Calculated properties

* Al4Co2Ni3Ti (P4mm): PET-OMat-S (machine-learned potential) formation energy -0.58 eV per atom
* TaWMoSi6 (I4mm), (110) surface, 9.1 Å film: r2SCAN work function 4.22 eV
* KNaSe2Zn, (001)-oriented film, ~8 Å thick, indexed on the ordered crystal's axes, outermost Se replaced by S: PBEsol ionization energy 4.60 eV
* Ca3LaZn8 (P3): TM density of states within about 0.4 eV of the Fermi level 0.503 states/eV per atom
* MnRu3 (Pmmn): PBEsol volume 12.6 Å³ per atom
* La4YGa5 (P4/mmm), (110) surface, 10.3 Å film: HSE06 work function 2.90 eV
* NNbTa (P2_1/m), (0 1 0) surface plane, 9.3-Å-thick slab: vdW-DF3-opt1 density of states within about 0.2 eV of the Fermi level 0.594 states/eV per atom
* Ge7C (P-43m), neutral Ge vacancy (next to 4 Ge), 32-atom cell, C-rich: rSCAN (remark: doubtful: it includes the strain energy of another functional's geometry) formation energy 1.91 eV
* ScTi2PtN (I4/mcm), (100) surface, 8.5 Å film: PBEsol density of states within about 0.2 eV of the Fermi level 0.722 states/eV per atom
* sulfur (C2/c): SevenNet-0+D3(BJ) (machine-learned potential) bulk modulus 11 GPa; vs expt.: S (orthorhombic, Fddd): bulk modulus = 7.7 GPa
* La3Bi2S (P-3m1), (11-20) surface, 8.9 Å film: r2SCAN surface energy 0.87 J/m²
* I6Na2SnSr (R3), neutral strontium vacancy defect (v(Sr)), 40-atom simulation cell, with respect to the elemental phases: PBEsol formation energy 5.91 eV
* RhNiCu2 (I-4m2), (100) surface, 5.5 Å film: HSE06 calculated band gap 0.00 eV
* ZrMo3C2N2 (C2/m), (010) surface, 4.4 Å film: r2SCAN density of states within about 0.2 eV of the Fermi level 0.435 states/eV per atom
* beta-gallium telluride: BEEF-vdW calculated widest gap near the Fermi level 0.603 eV, calculated gap between filled and empty levels 0.603 eV; vs expt.: GaTe (P63/mmc): smallest direct gap = 1.45 eV (film, optical transmission)
* BLaNPt (P4/nmm), yttrium dopant on a lanthanum site (Y(La)), 1 in every 8 substituted: AM05 (remark: doubtful: it includes the strain energy of another functional's geometry) substitution energy -0.07 eV
* Co8Ni3Rh5 (P3m1): optB88-vdW density of states within about 0.4 eV of the Fermi level 1.223 states/eV per atom, spin polarisation near the Fermi level -29.17 %, largest spin moment on one atom 1.772 μB
* AgCu3Ni8Sn4 (P4/mmm), antimony dopant on a tin site (Sb(Sn)) (next to 4 Ag, 2 Cu and 8 Ni), 1 in every 8 substituted: N12 density of states within about 0.4 eV of the Fermi level 0.530 states/eV per atom
* As2SiSr (I-42d): PBEsol (remark: without LO-TO splitting) highest zone-center phonon 401 cm⁻¹
* Mo2Ru3Si3Ge2 (P2/m), neutral Ge-on-Si antisite (next to 2 Ge, 4 Mo, 4 Ru and 4 Si), 30-atom cell, from the pure elements: PET-MAD-S 1.6 (machine-learned potential) formation energy 0.62 eV
* BiLa4Te7 (P-4m2): PBEsol (remark: doubtful) density of states within about 0.4 eV of the Fermi level 0.217 states/eV per atom
* GaPd2Y2 (P4/mbm), (1 0 1) surface plane, 11.5-Å-thick slab: r2SCAN mean distance to the nearest neighbour 2.728 Å, distance between the film's outermost nuclei 10.71 Å, shortest distance between two atoms 2.530 Å
* Sn5Se4 (P21/c): PBEsol (remark: without LO-TO splitting) highest zone-center phonon 190 cm⁻¹
* Al3As3InP (R3m): HSE06 calculated smallest direct gap 2.370 eV
* Cd2HgSeTe2 (Cmc2_1): PBEsol (remark: doubtful: the gap is so narrow that the bands may be crossed or inverted) calculated band gap 0.13 eV
* Ir4PtV5 (P4/mmm), (1 0 1) surface plane, 10.7-Å-thick slab: vdW-DF3-opt1 density of states within about 0.2 eV of the Fermi level 1.001 states/eV per atom
* A15 Mo3Pt (Pm-3n), Ti substituting for Mo, 1 in 24: HSE06 (remark: doubtful) substitution energy -1.42 eV
* CuIrMo6 (Pm-3), neutral molybdenum antisite on the iridium site (Mo(Ir)), supercell size: 32 atoms: PBEsol density of states within about 0.4 eV of the Fermi level 0.929 states/eV per atom
* AuC2SbTi4 (P-6m2), (11-20) surface plane, 7.8-Å-thick slab: HSE06 work function 3.92 eV
* IrPdNi2Si2 (P4mm), Bi substituting for Si (next to 1 Ir, 4 Ni and 4 Pd), 1 in 8: PET-OMAD-S (machine-learned potential) substitution energy 3.23 eV
* ZnPo (F-43m), Au substituting for Zn, 1 in 16: PET-MAD-S 1.6 (machine-learned potential) substitution energy 1.23 eV
* K4Pt2SeTe3 (Cm): MS-PBEl calculated band gap 1.06 eV